Computed values

Compound & Symmetry & Case & Theory & Remark & Result & expt. \\
\hline
LiNbO3-type LiTaO$_{3}$ & - & point defect Pb$_{Li}$, 1-in-8 replacement & SCAN & doubtful: it includes the strain energy of another functional's geometry & ΔE$_{sub}$ 5.64 eV & - \\
cubic InP (110) & F-43m & thickness t = 16.6 Å & HSE06@PBE & - & E$_{vac}$ − E$_{VBM}$ 5.56 eV & ionisation energy = 5.85 eV ((110) face, photoemission) \\